DFT results

Rb2PbI4 in C2/m by HSE06 => cell parameter a 15.67 Å, lattice constant b 4.785 Å, lattice constant c 10.11 Å, ρ_calc 4.425 g/cm³, mean nearest-neighbour (NN) spacing 3.389 Å, conventional unit cell angle β 118.6 deg
InS2Sc in R-3m by r2SCAN => cell parameter a 3.758 Å, lattice constant c 22.30 Å, ρ_calc 4.091 g/cm³, mean nearest-neighbour (NN) spacing 2.738 Å
Ag4Al2La in I4/mmm by r2SCAN => cell parameter a 7.028 Å, lattice constant c 5.463 Å, ρ_calc 7.683 g/cm³, mean nearest-neighbour (NN) spacing 2.789 Å
β-BW in Cmcm, -0.5% [001] uniaxial strain by r2SCAN => cell parameter a 3.166 Å, lattice constant b 8.474 Å, lattice constant c 3.079 Å, ρ_calc 15.65 g/cm³, mean nearest-neighbour (NN) spacing 2.087 Å, distance from tungsten to the closest atom in its first coordination shell 2.319 Å; vs measured: BW (Cmcm): a = 3.135, b = 8.454, c = 3.066 Å (on the paper's own axes); unstrained BW (β, Cmcm): density 16 g/cm³
Sr2ZnO3 in Immm by HSE06 => cell parameter a 3.488 Å, lattice constant b 3.985 Å, lattice constant c 12.99 Å, ρ_calc 5.308 g/cm³, mean nearest-neighbour (NN) spacing 2.179 Å
B19 TiPt in Pmma, +4.5% uniaxial strain along [001] by r2SCAN => cell parameter a 4.510 Å, lattice constant b 2.755 Å, lattice constant c 5.072 Å, ρ_calc 12.81 g/cm³, mean nearest-neighbour (NN) spacing 2.707 Å, distance from titanium to the closest atom in its first coordination shell 2.707 Å; vs measured: TiPt (Pmma): a = 4.55 Å (powder, X-ray diffraction, on the paper's own axes)
RbKZn2Sb2 in P-3m1 by PBEsol => cell parameter a 4.512 Å, lattice constant c 10.77 Å, ρ_calc 4.362 g/cm³, mean nearest-neighbour (NN) spacing 2.983 Å
InSTe in Cmcm, at a pressure of 3 GPa by PBEsol (remark: doubtful: the k-mesh, or the interpolation on it, may be too coarse) => cell parameter a 3.833 Å, lattice constant b 13.38 Å, lattice constant c 5.646 Å, mean nearest-neighbour (NN) spacing 2.651 Å, distance from tellurium to the closest atom in its first coordination shell 2.837 Å, longest Te bond length in the first coordination shell 2.947 Å
1T-S2Ti, -2% [11-20] uniaxial strain by r²SCAN+D3(BJ) => cell parameter a 3.396 Å, lattice constant c 5.719 Å, ρ_calc 3.295 g/cm³, mean nearest-neighbour (NN) spacing 2.403 Å, distance from titanium to the closest atom in its first coordination shell 2.403 Å, longest Ti bond length in the first coordination shell 2.421 Å; vs measured: unstrained S2Ti (C6, P-3m1): density 3.27 g/cm³; unstrained S2Ti (P-3m1): a = 3.412, c = 5.695 Å
CaO4W in I41/a, at a pressure of 3 GPa by HSE06 => cell parameter a 5.208 Å, lattice constant c 11.24 Å, ρ_calc 6.275 g/cm³, mean nearest-neighbour (NN) spacing 1.885 Å, distance from oxygen to the closest atom in its first coordination shell 1.778 Å, longest O bond length in the first coordination shell 1.778 Å; vs measured: CaO4W (I41/a) at ambient pressure: density 6.06 g/cm³ (phosphor); CaO4W (scheelite, I41/a) at ambient pressure: a = 5.243, c = 11.376 Å (single crystal, single-crystal X-ray diffraction)
ordered CdIn1.5Al0.5O4 in R-3m by r2SCAN => cell parameter a 6.423 Å, lattice constant c 15.27 Å, ρ_calc 6.614 g/cm³, mean nearest-neighbour (NN) spacing 2.060 Å
O6RuSrTe in P312, -1.6% [0001] uniaxial strain by HSE06 => cell parameter a 5.231 Å, lattice constant c 5.295 Å, ρ_calc 5.455 g/cm³, mean nearest-neighbour (NN) spacing 2.002 Å, distance from ruthenium to the closest atom in its first coordination shell 1.985 Å, longest Ru bond length in the first coordination shell 1.985 Å